First-principles data

Task: estimate the HSE06 hybrid DFT result for Ga₅Al₂SbAs₆ (space group R3m, No. 160).
Answer: volume 23.7 Å³/atom

Task: estimate the PET-MAD-S 1.6 (machine-learned potential) result for Cs₂HgGeCl₆ (space group Fm-3m, No. 225).
Answer: bulk modulus 31 GPa

Task: estimate the GFN1-xTB (tight binding) result for MgTi₂O₄ (space group Fd-3m, No. 227) (+2% uniaxial strain along [001]).
Answer: lowest optical phonon at the zone centre (negative if imaginary) 67.20 cm⁻¹

Q: What does PET-OMAD-S (machine-learned potential) give for MgPt₅ (space group Cmmm, No. 65) (+0.75% uniaxial strain along [100]) (remark: without LO-TO splitting)?
A: The highest zone-center phonon frequency is 293 cm-1.

Task: estimate the DFT (PBEsol) result for RuPb2 (space group I4/mcm) (at 6 GPa).
Answer: lowest optical phonon at the zone centre (negative if imaginary) 59.11 cm⁻¹

Q: What does HSE06 hybrid DFT give for LaIrGe (space group I41md)?
A: The density of states within about 0.2 eV of the Fermi level is 0.339 states/eV per atom.

Q: What does DFT (PBEsol) give for Cs3NbSeTe3 (space group R3m)?
A: The static dielectric constant is 8.8.

Q: What does PBE0 give for Ag₂CdSiTe₄ (space group I-42m, No. 121)?
A: The calculated band gap is 1.67 eV.

Q: What does DFT (PBEsol) give for RbCdPO₄ (space group I-4, No. 82) (remark: doubtful)?
A: The hole mass (harmonic mean over directions) is 5.844 m_e.

Task: estimate the GAM result for CuSnBi (space group F-43m).
Answer: volume 26.3 Å³/atom

Q: What does r2SCAN meta-GGA give for MgCdHgTe₃ (space group Cm, No. 8)?
A: The lattice constant a is 15.30 Å, the lattice constant b is 4.632 Å, the lattice constant c is 6.514 Å, the density is 5.724 g/cm³, the mean distance to the nearest neighbour is 2.812 Å and the β of the conventional cell is 115.2 °.

Task: estimate the HSE06 hybrid DFT result for KNa4CuO2Se (space group P4/mmm) (-3% uniaxial strain along [001]).
Answer: calculated smallest direct gap 3.058 eV

Q: What does optB88-vdW give for SrPb₂SnTe₄ (space group P4/mmm, No. 123)?
A: The mean electron effective mass is 0.14 m_e.

Q: What does HSE06 hybrid DFT give for ScCu₂GaO₄ (space group P-3m1, No. 164) (+1.5% biaxial strain in the (0001) plane)?
A: The calculated smallest direct gap is 3.456 eV.

Q: What does Stillinger-Weber (force field) give for wurtzite CdS (space group P63mc) (remark: without LO-TO splitting)?
A: The highest zone-center phonon frequency is 383 cm-1.
Measurements on CdS (F-43m) find a highest zone-centre phonon of 246 cm⁻¹ (film, 4.1 nm, 100 K, in situ resonant Raman).

Q: What does r2SCAN meta-GGA give for TiMo2TaSi4 (space group Pmm2) (+3% uniaxial strain along [010])?
A: The longest distance from Si to its first shell of neighbours is 3.072 Å and the mean transverse strain is -1.049 %.